| formula | space group | case | functional | remark | result | expt. |
|---|---|---|---|---|---|---|
| tetragonal RuSn2 | I4/mcm, No. 140 | -1.6% biaxial strain in the (100) plane | r²SCAN | - | density of states within about 0.2 eV of the Fermi level 0.616 states/eV per atom; energy relative to the unstrained cell 8.112 meV/atom; mean in-plane stress, positive in tension -4.269 GPa | - |
| tetragonal Sc5Co4Cu | P4/mmm, No. 123 | - | PBEsol | - | volume 14.9 Å³ per atom | - |
| BaSbO3 | R-3 | - | HSE06 | - | volume 15.2 Å³ per atom | - |
| tetragonal CaNiSn3 | I4mm, No. 107 | - | HISS+SOC | - | calculated band gap 0.00 eV | - |
| CaWO4 | I41/a | +0.75% biaxial strain in the (001) plane | PET-MAD-S 1.6 (machine-learned potential) | - | volume 13.1 Å³ per atom | unstrained CaWO4 (I41/a): volume 13.03 Å³/atom (diffraction) |
| ZrPd2Au | I4/mmm | - | r2SCAN+SOC | - | energy of formation -0.77 eV per atom | - |
| Mg2Cd3STe4 | R3m | - | rev-vdW-DF2 | - | hole mass (harmonic mean over directions) 0.214 m_e | - |
| tetragonal HfRhPdZn | I-4m2, No. 119 | - | mBEEF | - | density of states within about 0.2 eV of the Fermi level 0.288 states/eV per atom; mean Fermi velocity 6.951 10⁵ m/s | - |
| tetragonal Cu2GaSi | P4/mmm, No. 123 | - | PBEsol | - | lowest optical phonon at the zone centre (negative if imaginary) 27.01 cm⁻¹ | - |
| tetragonal strontium molybdate(VI) | - | - | r2SCAN+D3(BJ)-ATM | - | mean electronic relative permittivity 3.483; long-wavelength refractive index (mean over directions) 1.866; birefringence (extraordinary less ordinary index) 0.003 | refractive index 1.91 (at 589 nm) |
| tetragonal SrNiZnGe2 | I4mm, No. 107 | - | BLYP | - | energy of formation -0.38 eV per atom | - |
| rhombohedral CaNiSi2 | R-3m, No. 166 | - | HSE06 | - | elastic constant C13 39.08 GPa; elastic constant C33 113.9 GPa; elastic constant C44 48.52 GPa; Poisson's ratio (Hill average) 0.257; longitudinal speed of sound in a polycrystal 6.561 km/s; transverse speed of sound in a polycrystal 3.752 km/s | - |
| rhombohedral MgVI4 | R-3m, No. 166 | +3.6% uniaxial strain along [11-20] | HSE06+D3(BJ) | doubtful: the k-points may have missed a band edge, or a crossing of bands | calculated band gap 3.48 eV | - |
| monoclinic Na2YScSe3S | Pm, No. 6 | - | PBEsol | - | mean electronic relative permittivity 6.552; long-wavelength refractive index (mean over directions) 2.560 | - |
| CaCu5 | F-43m | - | PBEsol | - | volume 14.0 Å³ per atom | - |
| tetragonal Zr5Zn | P4/mmm, No. 123 | - | HSE06 | - | elastic constant C33 119.5 GPa; elastic constant C44 65.75 GPa; Poisson's ratio (Hill average) 0.306; longitudinal speed of sound in a polycrystal 4.778 km/s; transverse speed of sound in a polycrystal 2.525 km/s; elastic Debye temperature 300.2 K | - |
| hexagonal ZrAuAl | P63/mmc, No. 194 | +3% uniaxial strain along [11-20], other dimensions held | HSEsol | without LO-TO splitting | top optical phonon 329 cm⁻¹ | - |
| KSrCO3F | P-6m2 | - | MS2 | - | mean electron mass 0.61 electron masses | - |
| MgZrP2 | R-3m | - | PBEsol | - | bulk modulus 96 GPa | - |
| monoclinic CdAlSiN3 | P21, No. 4 | +3% biaxial strain in the (100) plane, other dimensions held | HSEsol | without LO-TO splitting | top optical phonon 867 cm⁻¹ | - |
| monoclinic dilithium peroxide (LiO) | C2/m, No. 12 | at 6 GPa | DD-r2SCANH | - | calculated smallest direct gap 7.472 eV | LiO (P63/mmc) at ambient pressure: optical gap 3.0 eV (powder, 295 K, UV/Vis diffuse reflectance) |
| monoclinic In3AlSb3As | Cm, No. 8 | - | HSE06 | - | volume 31.7 Å³ per atom | - |
| monoclinic MoTaNb2W4 | C2/m, No. 12 | - | r²SCAN | - | volume 16.5 Å³ per atom | - |
| rhombohedral BaSrPtGa | R3m, No. 160 | - | SCAN | - | density of states within about 0.2 eV of the Fermi level 0.911 states/eV per atom; mean Fermi velocity 3.351 10⁵ m/s | - |